CaZrPd2Pb intermetallic [Cmmm] | PET-OMAD-S (machine-learned potential) | frequency of the lowest Γ-point optical mode (negative values denote imaginary frequencies): 47.22 cm-1
high tridymite (silicon(IV) oxide), -2.4% (0001) biaxial strain | PET-OMat-S+D3(BJ) (machine-learned potential) | cell volume per atom: 16.7 Å³/atom [experimental value: unstrained SiO2 (P63/mmc): volume 15.23 Å³/atom (diffraction)]
hexagonal pentatantalum trisilicide [P63/mcm], -1% (0001) biaxial strain | PBE | strain perpendicular to the (0001) plane: 0.606 %
Pb2TiSnO6 (lead titanium tin oxide) [Pmm2], +1.5% (100) biaxial strain | MACE-MPA-0 (machine-learned potential) | cell volume per atom: 14.0 Å³/atom
rock salt tantalum(IV) carbide [Fm-3m], uniaxial strain ε = +0.75% along [111] | LDA (remark: doubtful: it includes the strain energy of another functional's geometry) | energy relative to the unstrained structure: 2.405 meV per atom
PbBaN2C2S2Cl2 [Pm] | HSE06@PBE | computed band-gap energy: 3.81 eV
orthorhombic lanthanum orthotantalate | LDA | computed E_g (direct): 3.341 eV
Mo2S2SeTe [P3m1], -3% (0001) biaxial strain | rev-vdW-DF2 | cell volume per atom: 19.4 Å³/atom
NdLa intermetallic [R-3m], +1.5% (0001) biaxial strain | PBE | magnetization M: 2.10 μ_B/atom
HfTiN (hafnium titanium nitride) [Cmmm], uniaxial strain ε = +2.4% along [010] | rev-vdW-DF2 | average DOS within approximately ±0.2 eV of the Fermi level: 0.472 states/eV per atom
WMoP2As2 [Cm], +2% biaxial strain in the (100) plane | PBEsol | average DOS within approximately ±0.2 eV of the Fermi level: 0.198 states/eV per atom | energy relative to the unstrained structure: 12.85 meV per atom | average in-plane stress (tensile positive): 6.548 GPa
LaRu3As2 (lanthanum ruthenium arsenide) [P6/mmm] | MACE-MPA-0 (machine-learned potential) | ΔH_f: -0.48 eV per atom
Ba2SnTiO6 (barium tin titanium oxide) [P4/mmm], P4/mmm before relaxation | r2SCAN | cell volume per atom: 13.4 Å³/atom
Pb2TiZrO6 (lead titanium zirconium oxide) [P4/mmm] | PBE | cell volume per atom: 13.6 Å³/atom
tungsten(IV) sulfide [P63/mmc], +2.4% (0001) biaxial strain | PBE+D3(BJ) | length of lattice vector a: 3.229 Å | unit-cell parameter c: 12.04 Å | calculated density: 7.574 g/cm3 | mean distance to the closest neighbouring atom: 2.424 Å | shortest W nearest-neighbour distance: 2.424 Å | longest W–neighbour distance in the first coordination sphere: 2.424 Å [experimental value: unstrained WS2 (2H, P63/mmc): a = 3.153, c = 12.323 Å (X-ray diffraction); unstrained WS2 (C7, P63/mmc): density 7.5 g/cm³]
ordered W0.5Mo0.5Te2 [Pm], -2% (001) biaxial strain | rev-vdW-DF2 | average DOS within approximately ±0.4 eV of the Fermi level: 0.290 states/eV per atom